## LiMoF4 [I4_1md]
a study of an altermagnet's splitting in HSE06 (with r2SCAN+U's k-mesh correction) results
mean altermagnetic splitting in HSE06: 0.017 eV

## GaAl3O6 [R-3]
DFT-r2SCAN results
net magnetic moment: 0.00 μB/atom

## Na2Cu4Hg2S5 [Fmm2]
DFT-r2SCAN results
theoretical least direct gap: 1.66 eV

## tetragonal WSi2 [I4/mmm]
DFT-PBE results
volume: 13.7 Å³/atom
experiment: volume 13.48 Å³/atom (diffraction)

## Pb3Zn3WSi2O12F2 [P321]
DFT-HSE06 results
net magnetic moment: 0.00 μB/atom

## K2NiBr4 [I4/mmm]
r2SCAN+rVV10 results
largest atomic moment: 1.45 μB
magnetisation: 0.00 T
lead of parallel spins over the best other order: -200.7 meV per magnetic atom

## PtCuB [Fddd]
DFT-r2SCAN results
density: 11.81 g/cm³
cohesive energy: 5.32 eV/atom
states at Fermi level: 0.12 per eV per atom

## La3CdMn4O12 [R-3c]
r2SCAN+U results
net magnetic moment: 0.75 μB/atom

## Na2CrO4 [Fd-3m]
PBE+U results
formation energy: -1.98 eV/atom
experiment: Na2CrO4 (Cmcm): formation enthalpy -319.8 kcal/mol (298 K)

## HgGeTeO6 [P312]
DFT-r2SCAN results
bulk modulus: 132 GPa

## Na10Mn13P12 [P4mm]
DFT-r2SCAN results
remark: the magnetic order is undecided
largest atomic moment: 4.13 μB
magnetisation: 0.09 T
size of the spin polarisation at Fermi level: 14 %
lead of parallel spins over the best other order: -488 meV per magnetic atom

## CsPbBi [Imm2]
DFT-HSE06 results
theoretical band gap: 0.83 eV

## LaAsS [Pnma]
DFT-PBE results
volume: 24.1 Å³/atom

## Ag3P3H4 [C2/c]
DFT-r2SCAN results
theoretical band gap: 1.73 eV

## RbCH4(HF2) [Cmc21]
DFT-HSE06 results
theoretical band gap: 9.04 eV

## Ga(OH)F2 [Cc]
DFT-r2SCAN results
formation energy: -2.23 eV/atom